Calculations on MoTe₃O₉ (space group R3̄) with DD-r2SCANH with spin-orbit coupling yield a theoretical bandgap energy of 4.01 eV.
Calculations on SrZnSbI (space group P3̄m1) with HSE06 yield a theoretical bandgap energy of 0.55 eV.
With r2SCAN, we obtain for Pb2HfTiO6 (space group R3) a theoretical bandgap energy of 2.71 eV.
In experiments on MgO (Fm-3m), the band gap is 7.8 eV (direct). With HSE06, we obtain for magnesium oxide a theoretical bandgap energy of 6.61 eV.
With r2SCANh, we obtain for BaWON₂ (space group Pna2₁) a theoretical bandgap energy of 1.94 eV.
With HSE06, we obtain for lutetium chloride (space group R3̄c) a theoretical bandgap energy of 6.23 eV.
Calculations on ZnGa4Se5 (space group P3m1) with HSE06+D3 yield a theoretical bandgap energy of 1.46 eV.
Calculations on Li₂HfTiRh₂GeSi (space group R3m) with r2SCANh yield a theoretical bandgap energy of 2.00 eV.
Calculations on Li₆Hf₂Zr₅TiNi₈In₆Pb₂ (space group Cm) with HSE06 yield a theoretical bandgap energy of 0.00 eV.
Calculations on NbSI₂ (space group P1) with HSE06 yield a theoretical bandgap energy of 1.38 eV.
Calculations on MgSb₂ (space group I4₁22) with r2SCANh yield a theoretical bandgap energy of 1.60 eV.
In experiments on ScAs (Fm-3m), the band gap is 0 eV (metallic, no gap). With r2SCAN, we obtain for scandium arsenide (space group P6̄m2) a theoretical bandgap energy of 0.00 eV.
With r2SCAN, we obtain for SrScHf₄Pt₄Cu₂Sn₅Sb (space group P3m1) (remark: without spin-orbit coupling) a theoretical bandgap energy of 0.00 eV.
In the lab, GaSb (F-43m) shows a band gap of 0.81 eV (zincblende, 4 K). Calculations on gallium antimonide with HSE06 yield a theoretical bandgap energy of 0.88 eV.
Calculations on Mn3GaO6 (space group Ia-3) with HSE06 yield a theoretical bandgap energy of 2.88 eV.
Calculations on RhSiSe (space group P21/c) with QSGW yield a theoretical bandgap energy of 1.07 eV.
With HSE06, we obtain for BiInTe2 (space group R-3m) (remark: without spin-orbit coupling) a theoretical bandgap energy of 0.00 eV.
With HSE06, we obtain for LiVRuSi (space group F-43m) a theoretical bandgap energy of 0.98 eV.
With GW (G0W0@r2SCAN), we obtain for As4S3 (space group R3m) (start: r²SCAN) a theoretical bandgap energy of 3.14 eV.
As measured, YOF (R-3m) has a band gap of 7.2 eV (powder). With r2SCAN+rVV10, we obtain for trigonal yttrium oxyfluoride a theoretical bandgap energy of 5.46 eV.
With r2SCAN, we obtain for BaSrCeO₄ (space group Pmc2₁) a theoretical bandgap energy of 2.57 eV.
Calculations on Ba₁₅SrBi₈Al₈O₄₈ (space group R3m) with r2SCAN yield a theoretical bandgap energy of 0.00 eV.
Calculations on Li3Ti4Pd2Pt2In3Sn (space group Cm) with HSE06 yield a theoretical bandgap energy of 0.95 eV.
With HSE06, we obtain for As2Te5 (space group Fdd2) a theoretical bandgap energy of 1.42 eV.